Simulation summary

DFT-PBE gives a nanosheet of CdBrI (+0.8% equibiaxial in-plane strain) (remark: doubtful) an electron affinity of 4.1 eV.
PET-OMat-S (machine-learned potential) gives tetragonal MnRuGa₂ [P4/mmm, no. 123] (remark: without LO-TO splitting) a highest zone-center phonon frequency of 218 cm-1.
DFT-PBE gives trigonal Zn₆SSe₃Te₂ [P3m1, no. 156] (P = 1.5 GPa) a volume of 24 Å³/atom.
DFT-r2SCAN predicts that beta-cesium trichlorochromate(II) (remark: not the ground state; doubtful: it includes the strain energy of another functional's geometry) has a formation energy of -1.8 eV/atom.
DFT-HSE06 predicts that a nanosheet of ZnO (zinc monoxide) has a calculated band gap of 2.5 eV.
PBE+D3(BJ) predicts that orthorhombic PdS₂ (palladium disulfide) [Pbca, no. 61] has a volume of 18 Å³/atom. Experiment gives it a volume of 18.99 Å³/atom (diffraction).
DFT-PBE predicts that orthorhombic Ag₃Cu₃Sn₂ [Amm2, no. 38] (biaxial ε_∥ = -1%, (010) plane) has a longest distance from Cu to its first shell of neighbours of 3.339 Å and a strain normal to the (010) plane of 1.525 %.
r2SCAN+D3(BJ)-ATM predicts that CaCl2 [R-3m] has a hole mass (harmonic mean over directions) of 1.256 m_e.
DFT-r2SCAN predicts that orthorhombic Pb₃Ga₈ [Immm, no. 71] has a volume of 22 Å³/atom.
SevenNet-l3i5 (machine-learned potential) gives trigonal Y₂NAs [P3m1, no. 156] (remark: doubtful: it relaxed to a cell whose proportions differ from the given one's by over 8%) a formation energy of -1.1 eV/atom.
DFT-PBEsol gives YRe2SiC [Cmcm] (+1.2% shear strain between [010] and [001]) a density of states within about 0.2 eV of the Fermi level of 0.423 states/eV per atom, an energy relative to the unstrained cell of 0.597 meV/atom and a shear stress of 1.015 GPa.
PET-OMAD-S (machine-learned potential) predicts that ZrTi3Si8 [C222] (+1.5% biaxial strain in the (001) plane, other dimensions held) has an energy relative to the unstrained cell of 6.935 meV/atom and a mean in-plane stress, positive in tension of 4.952 GPa.
DFT-PBEsol predicts that β-HGaO2 [Pmn21] (-1% biaxial strain in the (001) plane) has a calculated smallest direct gap of 3.579 eV. In experiments on HGaO2 (α, Pnma), the optical gap is 5.27 eV (direct allowed transition, sol-gel dip-coated film on quartz, UV-VIS absorption).
AM05 predicts that calcite-type titanium(III) borate has a density of states within about 0.2 eV of the Fermi level of 0.644 states/eV per atom, a spin polarisation near the Fermi level of 99.97 % and a largest spin moment on one atom of 0.917 μB.
WC predicts that tetragonal Ta₂HfC₃ [I4/mmm, no. 139] (at the lattice parameters of Ta₂NbC₃) has a calculated band gap of 0.0 eV.
rev-vdW-DF2 gives CdSn3Se4 [P4mm] a formation energy of -0.3 eV/atom.
DFT-PBE gives a sheet of Cr2PbGeI2 (remark: doubtful) a work function of 4.5 eV.
PET-OMat-S (machine-learned potential) gives trigonal Sn₂PbSeTe₂ [P3m1, no. 156] a lowest optical phonon at the zone centre (negative if imaginary) of 31.27 cm⁻¹.
PBE0@PBE gives cubic Li3Bi [Fm-3m] a calculated smallest direct gap of 2.357 eV.
DFT (LDA) predicts that Hf3ZrN4 [C2/c] has a density of states within about 0.4 eV of the Fermi level of 0.286 states/eV per atom.
DFT-PBEsol gives V3MoNi8 [C2/m] a density of states within about 0.4 eV of the Fermi level of 0.805 states/eV per atom.
DFT-PBEsol predicts that hexagonal MoRu [P6̄m2, no. 187] (biaxial ε_∥ = -1.2%, (0001) plane) has a volume of 14 Å³/atom.
DFT-PBEsol gives cubic lead(II) titanate [Pm3̄m, no. 221] a volume of 12 Å³/atom. In the lab, PbTiO3 (P4mm) shows a volume of 12.67 Å³/atom (158 K, diffraction).
DFT-r2SCAN predicts that trigonal Al₂AsSb [P3m1, no. 156] (remark: doubtful) has a mean electronic relative permittivity of 9.317 and a long-wavelength refractive index (mean over directions) of 3.052.
DFT-r2SCAN predicts that monoclinic AlLuTa₂O₈ [P2, no. 3] has a volume of 11 Å³/atom.
DFT (LDA) predicts that CuAlSe2 [Amm2] (+1% biaxial strain in the (001) plane) has a calculated band gap of 0.0 eV. When unstrained CuAlSe2 (chalcopyrite, I-42d) is measured, the band gap is 2.71 eV.
GFN1-xTB (tight binding) predicts that orthorhombic InGa₃N₃As [Amm2, no. 38] has an elastic Debye temperature of 331.5 K.
DFT (LDA) predicts that Pb2TiMoO6 [Fm-3m] (remark: doubtful: it includes the strain energy of another functional's geometry) has a formation energy of -2.2 eV/atom.
DFT-PBEsol gives rhombohedral Li₂TaNbSe₆ [R3̄, no. 148] a volume of 21 Å³/atom.
DFT-r2SCAN gives a nanosheet of Bi₂Se₂Te an electron affinity of 4.8 eV.
PET-OMat-S (machine-learned potential) gives cubic boron monophosphide (biaxial ε_∥ = +2.25%, (001) plane) (remark: without LO-TO splitting) a highest zone-center phonon frequency of 775 cm-1. When unstrained BP (zinc blende, F-43m) is measured, the highest zone-centre phonon is 794 cm⁻¹ (300 K, Raman scattering).
EAM (force field) gives tetragonal TiWCo₆ [P4/mmm, no. 123] an elastic constant C44 of 104.4 GPa, a Poisson's ratio (Hill average) of 0.374, a longitudinal speed of sound in a polycrystal of 4.884 km/s, a transverse speed of sound in a polycrystal of 2.191 km/s and an elastic Debye temperature of 317.1 K.